First-principles data

Q: What does PBEsol give for the point defect Zn<sub>Ga</sub> in cubic ordered Nb<sub>3</sub>Al<sub>0.5</sub>Ga<sub>0.5</sub> (Pm-3) (substituted fraction x = 1/4)?
A: The density of states N(E) averaged over approximately E<sub>F</sub> ± 0.4 eV is 1.237 states/eV per atom.

Task: estimate the PBE result for monoclinic Ga1 O3 Sc1(0 0 1) (C2/m) (11.7 Å thick film).
Answer: surface energy γ 1.37 J/m^2

Task: estimate the HSE06@PBE result for monoclinic ordered W<sub>0.5</sub>Mo<sub>0.5</sub>Se<sub>2</sub> (C2/m).
Answer: theoretical energy band gap 1.23 eV
Measurements on W0.5Mo0.5Se2 (monolayer, P63/mmc) find an optical gap of 1.57 eV (monolayer, 300 K, photoluminescence).

Q: What does PET-OMAD-S (machine-learned potential) give for rhombohedral As1 Ga1 In1 Sb1(11-20) (R3m) (8.5 Å thick film)?
A: The surface energy γ is 0.36 J/m^2.

Q: What does PBEsol give for Ta5NbC3N3 (Imm2)?
A: The lattice parameter along the a axis is 5.849 Å, the cell length b is 9.058 Å and the unit-cell edge length c is 5.255 Å.

Q: What does PBEsol give for the (10-11) surface of NbCo6Ge6 (P6/mmm) (7.5 Å film)?
A: The density of states N(E) averaged over approximately E<sub>F</sub> ± 0.2 eV is 0.782 states/eV per atom.

Task: estimate the rSCAN result for the (1 0 0) surface plane of tetragonal ZrSiTe (zirconium silicon telluride) (P4/nmm) (5.5 Å thick film).
Answer: electron work function 4.59 eV

Task: estimate the PBEsol result for the point defect Sn<sub>In</sub> in tetragonal Ag2 As3 Cs1 In2 (P-4m2) (25% Sn-doped, under -0.75% (001) epitaxial strain).
Answer: lattice parameter along the a axis 4.381 Å, unit-cell edge length c 10.84 Å, average distance from the impurity site to the 8 nearest atoms 3.000 Å and relative change in volume per atom 0.589 %

Task: estimate the LDA result for monoclinic C4 K1 Y1(0 1 0) (C2/m) (5.8 Å thick film) (remark: doubtful: it includes the strain energy of another functional's geometry).
Answer: surface energy γ 0.89 J/m^2

Q: What does PBE give for tetragonal Cl1 Cs1 I2 Pb1 (P4/mmm)?
A: The average electron effective mass is 0.19 m_e.

Q: What does PBEsol give for the (010) surface of Hf2NbTi2C5 (Imm2) (4.5 Å film)?
A: The electron work function is 3.44 eV.

Task: estimate the vdW-DF2 result for the (110) surface of TiWSi4 (F222) (8.1 Å film) (remark: doubtful: it includes the strain energy of another functional's geometry).
Answer: surface energy γ 1.82 J/m^2

Task: estimate the r2SCAN+D3(BJ) result for a nanosheet of monoclinic S4 Sn1 Zr1 (P2/m) (number of layers: 2).
Answer: E<sub>vac</sub> − E<sub>VBM</sub> 6.91 eV

Q: What does PBEsol give for the (1 0 0) surface plane of monoclinic WAs<sub>2</sub> (tungsten diarsenide) (C2/m) (11.9 Å thick film)?
A: The surface energy γ is 1.36 J/m^2.

Q: What does HSE06@PBE give for a sheet of Re3Se4Cl (P-1) (1 layer)?
A: The theoretical energy band gap is 1.82 eV.
Experimentally, bulk Re3Se4Cl (P-1) has an optical gap of 1.48 eV (indirect, exfoliated multilayer flakes).

Task: estimate the PBEsol result for the (100) surface of PbZnPF (P4/nmm) (4.0 Å film).
Answer: average nearest-neighbor distance ⟨d<sub>NN</sub>⟩ 2.296 Å, slab thickness between the outermost nuclei 1.989 Å and shortest interatomic distance d<sub>min</sub> 2.245 Å

Q: What does r2SCAN+rVV10 give for the neutral point defect H<sub>i</sub> in trigonal C1 N1 Nb2 (P3m1) (supercell size: 36 atoms)?
A: The density of states N(E) averaged over approximately E<sub>F</sub> ± 0.4 eV is 0.521 states/eV per atom.

Task: estimate the PBEsol result for baddeleyite titanium dioxide(0 0 1) (7.4 Å thick film).
Answer: conduction band minimum below the vacuum level 4.84 eV
Experimentally, TiO2 (rutile, P42/mnm) has an electron affinity of 3.9 eV (approximate).

Task: estimate the WC result for the (001) surface of rock-salt KCl (Fm-3m) (6.2 Å film).
Answer: theoretical minimum direct energy gap 5.162 eV
In the lab, bulk KCl (Fm-3m) shows a band gap of 8.4 eV (direct).

Task: estimate the r2SCAN+rVV10 result for the (001) surface of rock-salt TiC (Fm-3m) (12.9 Å film).
Answer: theoretical energy band gap 0.00 eV

Task: estimate the HSE06 result for Zr2GeSiO8 (I-4).
Answer: theoretical widest DOS gap near the Fermi level E<sub>F</sub> 5.757 eV and theoretical HOMO-LUMO gap 5.757 eV

Q: What does HSE03 give for N substituting for O in O'3-NaNiO2 (C2/m) (5.56% N)?
A: The total spin moment m<sub>s</sub> of the cell is 8 Bohr magnetons and the largest local magnetic moment (spin contribution) is 0.935 Bohr magnetons.

Q: What does PBEsol give for the (0001) surface of LuAl3 (P63/mmc) (9.2 Å film)?
A: The surface energy γ is 1.38 J/m^2.

Q: What does r2SCAN give for rhombohedral Ge1 Sb2 Se2 Te2 (R3m)?
A: The theoretical minimum direct energy gap is 0.404 eV.

Q: What does r2SCAN give for the neutral point defect V<sub>C</sub> (next to 1 Nb, 4 Ta and 1 Ti) in tetragonal C3 Nb1 Ta1 Ti1 (I4mm) (30-atom simulation cell, with respect to the elemental phases)?
A: The ΔE<sub>f</sub> is 0.66 eV.

Task: estimate the PBEsol result for the (101) surface of YB2C2 (P4/mbm) (8.8 Å film).
Answer: average nearest-neighbor distance ⟨d<sub>NN</sub>⟩ 1.702 Å, slab thickness between the outermost nuclei 7.800 Å and shortest interatomic distance d<sub>min</sub> 1.500 Å

Q: What does LDA give for monoclinic Bi1 S3 Sb1 (P2<sub>1</sub>/m) (remark: doubtful)?
A: The hole effective mass m<sub>h</sub>* harmonically averaged over directions is 0.350 m_e.

Q: What does PW91 give for a sheet of Sc3SbAs2Se3Te6 (remark: doubtful)?
A: The E<sub>vac</sub> − E<sub>VBM</sub> is 5.75 eV.

Task: estimate the PBE+D3(BJ) result for monoclinic Mo3 Re1 S8 (Pm).
Answer: V/N 17.0 Å^3/atom

Task: estimate the HSE06@PBE result for w-boron nitride(10-10) (11.1 Å thick film).
Answer: theoretical energy band gap 5.29 eV
Experiment gives bulk BN (phase not stated) a band gap of 6.4 eV (300 K, indirect).

Task: estimate the r2SCAN result for P substituting for S (site 3 of 3) in Hf2S3Se (P3m1) (1 in 12) (remark: doubtful).
Answer: theoretical widest DOS gap near the Fermi level E<sub>F</sub> 0.458 eV

Task: estimate the PBE result for tetragonal ordered ZnS<sub>0.8</sub>Te<sub>0.2</sub> (I-4m2).
Answer: lowest zone-center optical phonon frequency (negative if imaginary) 48.98 cm⁻¹